Simulation summary

With r2SCAN+U+rVV10, we obtain for K3Cu2PdBr9 (space group P-3m1) a PDOS(E$_F$) of copper 3d orbitals per eV per atom of Cu of 0.39, a PDOS(E$_F$) of palladium 4d orbitals per eV per atom of Pd of 0.45 and a PDOS(E$_F$) of bromine 4p orbitals per eV per atom of Br of 0.25.

With r2SCAN+U, we obtain for Cs1 F6 K1 Np1 (space group P$\bar{3}$1c) a formation energy of -3.56 eV per atom.

Calculations on Ba8 Cl1 Sb5 (space group I$\bar{4}$) with r2SCAN+rVV10 yield an energy offset between the first and second valence bands of 0.00 eV.

With r²SCAN, we obtain for B14 Fe1 Y1 (space group Imma) an EFG V$_{zz}$ (Y) of 7.51 ×10²¹ V/m², an asymmetry parameter of the electric field gradient at Y of 0.74, an EFG V$_{zz}$ (Fe) of 2.35 ×10²¹ V/m² and an asymmetry parameter of the electric field gradient at Fe of 0.11.

Calculations on Rb2 S1 Se2 Si1 (space group C2/m) with r2SCAN+rVV10 yield an EFG V$_{zz}$ (Si) of -2.86 ×10²¹ V/m², an asymmetry parameter of the electric field gradient at Si of 0.79, an EFG V$_{zz}$ (S) of -12.4 ×10²¹ V/m², an asymmetry parameter of the electric field gradient at S of 0.53, an absolute value of eQV_zz/h at the sulfur nucleus of 20.8 MHz and a highest nuclear quadrupole resonance frequency of sulfur of 10.9 MHz.

With r2SCAN + SOC, we obtain for C1 Cl2 N2 Sr2 (space group C2/m) a spin splitting of the valence band of 0.00 meV, a valence-band spin-splitting coefficient α of 0.00 eV Å, an energy separation of the spin-split conduction bands of 0.00 meV and a conduction-band spin-splitting coefficient α of 0.00 eV Å.

Calculations on Ge1 Sb2 Sr2 (space group P2$_1$/c) with r2SCAN+rVV10 yield a compression modulus of 36 GPa.

Calculations on Al4 Ba1 Ni1 (space group Cmcm) with r²SCAN yield a mean net atomic charge of Ba from Bader analysis of 0.96 e, a mean net atomic charge of Ni from Bader analysis of -3.02 e and a mean net atomic charge of Al from Bader analysis of 0.51 e.

With r2SCAN+rVV10, we obtain for Rb2TlNpSe4 (space group P2/m) a ρλ along the worst axis of 656 ×10⁻¹⁶ Ω m².

Calculations on Ba2 O6 Se1 Yb1 (space group Fm$\bar{3}$m) with r²SCAN yield an atomic volume of 14.2 Å³/atom.

With r²SCAN, we obtain for Au2 Ge2 La1 Y1 (space group P3m1) an atomic volume of 22.4 Å³/atom.

Calculations on C$_4$H$_{18}$B$_{10}$N$_2$ (space group C2/c) with r2SCAN+rVV10 yield a n(N 2p) per atom summed over filled states of 3.6 and a band center ε_2p − E$_{VBM}$ of occupied N states of -6.78 eV.

Calculations on Cu1 Rh2 Si3 Y2 (space group Amm2) with r²SCAN yield an ω$_p$ of 3.86 eV, an rms Fermi velocity ⟨v_F²⟩^(1/2) of 5.06 ×10⁵ m/s, a product of electrical resistivity ρ and carrier mean free path λ of 17.9 ×10⁻¹⁶ Ω m², a ħω_p,min of 3.32 eV, a highest plasma frequency ω$_p$ in any direction of 4.22 eV and a ρ$_{0λ}$ along the best axis of 16.5 ×10⁻¹⁶ Ω m².

With r2SCAN+U shifted to the HSE06 gap, we obtain for Ag1 O12 P3 V2 (space group R$\bar{3}$c) a RI (long-wavelength limit) of 2.00, a high-frequency dielectric constant of 4.01, a n(589 nm) of 2.20, a long-wavelength birefringence of 0.114, a birefringence Δn at 589 nm of 0.248 and a threshold energy for direct absorption of 1 per micrometer of 2.45 eV.

With r²SCAN, we obtain for Al8 Nb1 Y3 (space group R3m) a volume-normalised absorption cross-section of a small spherical particle in water over 400–700 nm of 11 μm²/μm³ and a volume-normalised absorption cross-section of a small spherical particle in water over 700–1350 nm of 3.5 μm²/μm³.

Calculations on Al13 Cr4 Ge4 (space group F$\bar{4}$3m) with r²SCAN (remark: metallic, and in good metals electrons carry most of the heat) yield a B/G ratio of 1.49, a speed of sound (longitudinal) of 6.83 km s⁻¹, a transverse acoustic velocity of 4.07 km s⁻¹, a v$_m$ of 4.50 km s⁻¹, a T$_D$ of 535 K and a minimum lattice thermal conductivity κ$_{min}$ of 1.3 W/m·K.

With r²SCAN, we obtain for In2 Ni2 Rh1 Sc5 (space group P4/mbm) an ε″ (interband, 0.5 eV) of 83, an ε″ (interband, 0.75 eV) of 51, an ε″ (interband, 1 eV) of 41, an ε″ (interband, 1.25 eV) of 32, an ε″ (interband, 1.5 eV) of 22 and an ε″ (interband, 2 eV) of 16.

With r²SCAN, we obtain for Fr1 Nb1 O8 P2 (space group C2/m) an atomic volume of 17.4 Å³/atom.

With r²SCAN, we obtain for tetragonal sodium tantalate a mean net atomic charge of Na from Bader analysis of 0.90 e, a mean net atomic charge of Ta from Bader analysis of 3.06 e and a mean net atomic charge of O from Bader analysis of -1.32 e.

With r²SCAN, we obtain for Al8 Cu4 Gd1 (space group I4/mmm) a n(Gd 5d) per atom summed over filled states of 2.7, a gadolinium 5d band centre (filled states only, Fermi level at zero) of -2.86 eV, a n(Gd 4f) per atom summed over filled states of 7.0, a gadolinium 4f band centre (filled states only, Fermi level at zero) of -5.41 eV, a n(Cu 3d) per atom summed over filled states of 9.7 and a copper 3d band centre (filled states only, Fermi level at zero) of -4.39 eV.

With r²SCAN, we obtain for Li2 Pu1 Se6 Zr2 (space group C2/m) an atomic volume of 23.8 Å³/atom.

Calculations on Ag1 Mg2 Zr2 (space group I4/mmm) with r²SCAN yield an ε″ (interband, 0.5 eV) of 41, an ε″ (interband, 0.75 eV) of 39, an ε″ (interband, 1 eV) of 41, an ε″ (interband, 1.25 eV) of 39, an ε″ (interband, 1.5 eV) of 35 and an ε″ (interband, 2 eV) of 21.

Calculations on Nb1 S1 Se3 Tl3 (space group R3m) with r2SCAN+rVV10 yield an EFG V$_{zz}$ (Tl) of -12.3 ×10²¹ V/m², an asymmetry parameter of the electric field gradient at Tl of 0.20, an EFG V$_{zz}$ (Nb) of -0.56 ×10²¹ V/m², an asymmetry parameter of the electric field gradient at Nb of 0.00, an absolute value of eQV_zz/h at the niobium nucleus of 4.37 MHz and a highest nuclear quadrupole resonance frequency of niobium of 0.728 MHz.

Calculations on Ba1 F1 S2 Sc1 (space group P4/mmm) with r²SCAN yield an EFG V$_{zz}$ (Ba) of -1.15 ×10²¹ V/m², an asymmetry parameter of the electric field gradient at Ba of 0.00, an absolute value of eQV_zz/h at the barium nucleus of 6.59 MHz, a highest nuclear quadrupole resonance frequency of barium of 3.29 MHz, an EFG V$_{zz}$ (Sc) of -0.60 ×10²¹ V/m² and an asymmetry parameter of the electric field gradient at Sc of 0.00.

With r²SCAN, we obtain for Ti3NiPt2Ga2Al (space group Amm2) a magnitude of m$_s$(Ti) with SOC of 0.41 μ_B.

Calculations on Cu2 Mg5 Sr1 (space group Immm) with r²SCAN yield a distance between the nearest magnesium and copper atoms of 2.61 Å and a distance between the nearest strontium and copper atoms of 3.35 Å.

With r2SCAN+U, we obtain for Co3 O16 P4 V1 (space group Pm) a formation energy of -2.09 eV per atom.

With r²SCAN, we obtain for Pt3 Y3 Zn1 (space group Cmcm) an ε″ (interband, 0.5 eV) of 72, an ε″ (interband, 0.75 eV) of 57, an ε″ (interband, 1 eV) of 43, an ε″ (interband, 1.25 eV) of 28, an ε″ (interband, 1.5 eV) of 23 and an ε″ (interband, 2 eV) of 14.

Calculations on Ag2 Ge1 Hg1 S3 Te1 (space group Cm) with r2SCAN+rVV10 yield an elastic constant C$_{44}$ of 20.6 GPa, an elastic constant C$_{55}$ of 17.0 GPa, an elastic constant C$_{66}$ of 8.1 GPa, an elastic constant C$_{15}$ of 0.6 GPa, an elastic constant C$_{25}$ of 2.3 GPa and an elastic constant C$_{35}$ of 0.9 GPa.

Calculations on Gd4 O4 Se3 (space group Amm2) with HSE yield a theoretical E$_g$ (direct) of 2.07 eV. Experimentally, Gd4 O4 Se3 (C2/m) has a band gap of 1.46 eV (powder, diffuse reflectance).

With r²SCAN, we obtain for Cu1 Pd9 W2 (space group P4/mmm) a maximum integrated spin magnetization within an atomic sphere of 0.36 μ_B.

With r²SCAN, we obtain for HfZrAu6 (space group C2/m) a n(Hf 5d) per atom summed over filled states of 3.1, a hafnium 5d band centre (filled states only, Fermi level at zero) of -3.25 eV, a n(Zr 4d) per atom summed over filled states of 3.1, a zirconium 4d band centre (filled states only, Fermi level at zero) of -2.93 eV, a n(Au 5d) per atom summed over filled states of 9.6 and a gold 5d band centre (filled states only, Fermi level at zero) of -5.03 eV.